How well do first-principles methods describe Tl2CuI3 (Pnnm)?

Volume
- expt.: 34.17 Å³/atom (diffraction)
- calculated, r²SCAN+rVV10: 33.47 Å³/atom